Computed values

Calculations on Sn2Co3S2 [R-3m, No. 166] ((0001) biaxial strain, ε = -1%) with PBE yield a computed band gap Eg of 0.00 eV. In the lab, unstrained Sn2Co3S2 (R-3m) shows a band gap of 0 eV (a metal, no gap).
Calculations on K2NiF4-type CoLa2O4 ((110) biaxial strain, ε = -2%) with PBE yield a volume of 13.2 Å3/atom. Measurements on unstrained CoLa2O4 (Cmce) find a volume of 13.50 Å³/atom (diffraction).
Calculations on a two-dimensional crystal of MoTiTe4 (uniaxial ε = -2% along the shortest lattice translation) with rev-vdW-DF2 (remark: doubtful) yield a work function Φ of 5.07 eV.
With r2SCAN, we obtain for L10 PtFe [P4/mmm, No. 123] ((001) biaxial strain, ε = +0.5%) a volume of 14.0 Å3/atom. In the lab, unstrained PtFe (P4/mmm) shows a volume of 13.70 Å³/atom (diffraction).
Calculations on SbPbS2 [P63/mmc, No. 194] with LDA yield a ΔEf of -0.16 eV per atom.
Calculations on CuNi3In2 [P-6m2] (-1% biaxial strain in the (0001) plane) with PBEsol yield a near-Fermi-level density of states (DOS, window half-width ≈ 0.2 eV) of 0.519 states/eV per atom and a strain energy of 3.151 meV per atom.
With rSCAN, we obtain for AgNaClBr [R3m, No. 160] a directionally averaged hole effective mass (harmonic mean) of 1.246 m_e.
With HSE06@PBE, we obtain for Rb3NaH4 [Fmm2, No. 42] a computed band gap Eg of 3.63 eV.
Calculations on SnZr2C MAX phase [P63/mmc, No. 194] with r2SCAN yield a ΔEf of -0.92 eV per atom.
Calculations on TaO2F [P42/mmc, No. 131] ((001) biaxial strain, ε = +3%) with LDA yield a strain energy of 38.78 meV per atom and an average in-plane stress (tensile positive) of 13.50 GPa.
Calculations on Cd2SeTe [P3m1, No. 156] with SevenNet-l3i5 (machine-learned potential) yield a bulk modulus K of 37 GPa.
With PBEsol, we obtain for AlYO3 [Imma, No. 74] (remark: doubtful) a VRH shear modulus G of 103.7 GPa and a modulus of elasticity (Hill average) of 265.3 GPa.
With EAM (force field), we obtain for NiAu [R-3m] (-3% biaxial strain in the (0001) plane) a volume of 13.9 Å3/atom.
Calculations on CuCsCl3 [P63/mmc, No. 194] with r2SCAN yield a near-Fermi-level density of states (DOS, window half-width ≈ 0.2 eV) of 0.639 states/eV per atom, a spin polarization near EF of -100 % and a largest on-site spin moment of 0.562 Bohr magnetons. In the lab, CuCsCl3 (hexagonal, P6122) shows an ordered moment of 0.58 μB (for Cu, 4.2 K).
With PBE, we obtain for SnSi7Ge8 [Pm, No. 6] a directionally averaged hole effective mass (harmonic mean) of 0.146 m_e.
With r2SCAN, we obtain for Ti2HfBa3O9 [P4/mmm, No. 123] a theoretical density of 6.878 g/cm³, an average nearest-neighbor distance of 2.169 Å, a lattice parameter a of 4.068 Å, a lattice constant c of 12.11 Å and a mean distance d_avg of the 6 nearest atoms from the Ti site of 2.012 Å.
With PBE+D3(BJ), we obtain for Mo2ReS6 [P3m1] a net magnetic moment μ of 0.06 μB per atom.
Calculations on zinc-blende SiGe [F-43m, No. 216] with rev-vdW-DF2 yield a directionally averaged hole effective mass (harmonic mean) of 0.133 m_e.
With HSE06@PBE, we obtain for AlLa5O9 [R3, No. 146] a computed band gap Eg of 5.97 eV.
With r2SCAN, we obtain for BiPtDy [F-43m, No. 216] (under biaxial strain of +1% in the (001) plane, other dimensions fixed) (remark: doubtful: the cells may be in different spin or electronic states, so their differences needn't come from the stated change) a net magnetic moment μ of 1.62 μB per atom.
Calculations on ZrPbO3 [Amm2, No. 38] with LDA (remark: doubtful: it includes the strain energy of another functional's geometry) yield a ΔEf of -2.77 eV per atom.
Calculations on Al3GaB2P6 [Cm, No. 8] ((100) biaxial strain, ε = -3%) with PET-MAD-S 1.6 (machine-learned potential) yield a strain energy of 20.24 meV per atom and an average in-plane stress (tensile positive) of -6.468 GPa.
With PET-OMAD-S+D3(BJ) (machine-learned potential), we obtain for Zr2BaSrO6 [P4/mmm, No. 123] (+1.5% axial strain in the [100] direction) a strain energy of 2.849 meV per atom and a stress along the uniaxial loading direction (positive for tension) of 4.234 GPa.
Calculations on Pb4SeSTe2 [P4/mmm, No. 123] (under +4.5% shear between [001] and [110]) with r2SCAN0 yield a computed lowest direct band-gap energy E_dir of 0.883 eV.
With PBEsol, we obtain for MnFePtNi5 [P4/mmm] a computed band gap Eg of 0.00 eV.
Calculations on TaSi2C3 [P3m1] (+3% uniaxial strain along [0001], other dimensions held) with PET-OMAD-S (machine-learned potential) yield a strain energy of 13.38 meV per atom and a stress along the uniaxial loading direction (positive for tension) of 11.99 GPa.
With PBEsol, we obtain for Si6C [R3m] a near-Fermi-level density of states (DOS, window half-width ≈ 0.4 eV) of 0.114 states/eV per atom.
With LDA (VWN), we obtain for MgZnO2 [P4/mmm] (+2% uniaxial strain along [100], other dimensions held) (remark: doubtful) a directionally averaged hole effective mass (harmonic mean) of 0.732 m_e.
Calculations on CuAgAs2S2 [Pmn21, No. 31] (under biaxial strain of +1% in the (001) plane, other dimensions fixed) with r2SCAN (remark: doubtful: so small a gap may close between the k-points) yield a computed band gap Eg of 0.07 eV.
Calculations on Pb2Cu5Ag [Amm2, No. 38] with PBE yield a ΔEf of 0.18 eV per atom.
With PBEsol, we obtain for TiKPCl [R3m, No. 160] (remark: doubtful) a near-Fermi-level density of states (DOS, window half-width ≈ 0.2 eV) of 0.476 states/eV per atom and a spin polarization near EF of 82.92 %.
With PBE, we obtain for GaInTe2 [I222, No. 23] ((001) biaxial strain, ε = +1.6%) a volume of 31.8 Å3/atom.